With PET-OMat-S (machine-learned potential), we obtain for SrO₂ (strontium peroxide) (space group No. 139) (at 4 gigapascals) a volume per atom of 13.8 Å3/atom. In the lab, SrO2 (I4/mmm) at ambient pressure shows a volume of 13.76 Å³/atom (diffraction).
With DFT (r2SCAN), we obtain for anatase TiO2 (space group I41/amd) (-2% biaxial strain in the (100) plane) a volume per atom of 11.1 Å3/atom. Experiment gives unstrained TiO2 (I41/amd) a volume of 11.37 Å³/atom (298 K, diffraction).